DFT results

| compound | space group | system | theory | volume [Å³ per atom] | measured |
|---|---|---|---|---|---|
| TlBiS2 | R-3m | - | DFT-r2SCAN | 27.4 | volume 26.59 Å³/atom (295 K, diffraction) |
| SrBi2O4 | No. 62 | - | r2SCAN+rVV10 | 16.3 | - |
| cesium tribromogermanate | No. 19 | - | HSE06+D3 | 34.2 | - |
| NdPt4In | No. 20 | NM calculation | DFT-r2SCAN | 18.7 | - |
| CdAlAsTe | No. 31 | - | DFT-r2SCAN | 28.2 | - |
| BaAc5Te8 | No. 82 | - | r2SCAN+rVV10 | 35.9 | - |
| Ru5Al8 | No. 139 | - | DFT-r2SCAN | 13.6 | - |
| La2ThO3Te2 | P4/nmm | - | DFT-r2SCAN | 22.4 | - |
| Zr3AlC | No. 221 | - | DFT-r2SCAN | 18.4 | - |
| Y2Ge3Te6 | No. 12 | - | r2SCAN+rVV10 | 30.2 | - |
| CaC6 | R-3m | - | r2SCAN+rVV10 | 10.3 | - |
| La2(CN2)3 | C2/m | - | DFT-r2SCAN | 15.0 | - |